Computed values

Within TM, Zr5In2Ge (I4/mmm) (in the Zr5In2Sn lattice) is found to have a theoretical bandgap of 0.00 eV.
Within r²SCAN, La2YIn3Te6 (C2/m) is found to have a cell parameter a of 7.903 Å, a b lattice parameter of 13.68 Å, a c lattice constant of 8.488 Å, a calculated density of 5.623 g cm⁻³, a mean nearest-neighbour distance of 3.212 Å and a β (conventional cell) of 108.1 deg.
Within r²SCAN+D3(BJ), C8H6Br4 (P-1) (under 2 GPa pressure) is found to have an average volume per atom of 12.9 A^3/atom. When C8H6Br4 (P-1) at ambient pressure is measured, the volume is 14.70 Å³/atom (100 K, diffraction).
Y2CuInO5 (P3m1) was studied in r²SCAN+rVV10, where its heat of formation equals -2.52 eV per atom.